DFT results

compound & space group & system & theory & remark & volume [Å3/atom] & experimental value \\
\hline
ordered NiSi$_{0.25}$Ge$_{0.75}$ & Pm, #6 & +1% uniaxial strain along [001] & PBEsol & - & 12.9 & - \\
Sn4S3Se5 & Cm & -1.5% biaxial strain in the (010) plane & LDA & - & 22.9 & - \\
L11 PdPt & - & - & LAK & - & 16.1 & - \\
ordered Sn$_{0.25}$Ge$_{0.75}$Se & C2/m, #12 & - & r2SCAN & - & 23.5 & - \\
Fe$_{6}$Ge$_{3}$LuSi$_{3}$ & P$\bar{6}$m2, #187 & +2.4% uniaxial strain along [0001] & PBEsol & - & 12.9 & - \\
ordered In$_{0.5}$Al$_{0.25}$Ga$_{0.25}$As & Pm, #6 & - & PET-OMat-S (machine-learned potential) & - & 26.5 & - \\
NbO$_{6}$Sr$_{2}$Ti & P4/mmm, #123 & - & PBE & - & 12.8 & - \\
ordered SnSe$_{0.75}$S$_{0.25}$ & Pm$\bar{3}$m, #221 & - & CHGNet 0.3.0 (machine-learned potential) & - & 27.1 & - \\
2H-barium manganite & P6$_{3}$/mmc, #194 & no spin & PBE & - & 13.6 & BaMnO3 (P63/mmc): volume 13.54 Å³/atom (diffraction) \\
As$_{2}$Ga$_{2}$Hg & Cmmm, #65 & - & PET-OMat-S (machine-learned potential) & - & 22.1 & - \\
Hf$_{2}$MoSi$_{4}$Ti & Pmmm, #47 & - & PBE & - & 16.0 & - \\
Al$_{2}$Bi$_{2}$Ga$_{3}$Sb$_{3}$ & R3m, #160 & +2% biaxial strain in the (0001) plane & PET-OMat-S (machine-learned potential) & - & 32.5 & - \\
chromium thiophosphate & C2/m, #12 & no spin & optB88-vdW & - & 18.1 & CrPS4 (C2): volume 20.16 Å³/atom (diffraction) \\
CHfMo$_{5}$N$_{5}$ & P3m1, #156 & -4.5% biaxial strain in the (11-20) plane & PBEsol & - & 9.6 & - \\
MgSe$_{4}$Y$_{2}$ spinel & - & - & PET-OMAD-S (machine-learned potential) & - & 27.4 & - \\
Ba$_{3}$C & P6$_{3}$/mcm, #193 & -0.5% biaxial strain in the (0001) plane & PBE & - & 47.8 & - \\
Lu4CoSn8 & Pmm2 & - & PBE & - & 24.3 & - \\
Mg6CoNi2 & P2 & +2% biaxial strain in the (001) plane & EAM (force field) & doubtful: it relaxed to a cell whose proportions differ from the given one's by over 8% & 19.5 & - \\
Re$_2$SSe$_3$ & P$\bar{3}$m1, trigonal & - & PBE+D3(BJ) & - & 18.3 & - \\
ordered InP$_{0.2}$As$_{0.8}$ & I$\bar{4}$m2, #119 & - & LDA & - & 27.1 & - \\
AlCuTi$_{2}$ & Cmmm, #65 & at 2 GPa & MACE-MPA-0 (machine-learned potential) & - & 15.0 & - \\
ordered Ta$_{1.5}$Nb$_{1.5}$CS$_{2}$ & P$\bar{3}$m1, #164 & - & PBEsol & - & 14.0 & - \\
RhCuAl4 & P4/mmm & at 2.5 GPa & PBEsol & - & 16.1 & - \\
ordered Ge$_{0.625}$Si$_{0.375}$ & P3m1, #156 & - & PBEsol & - & 21.6 & - \\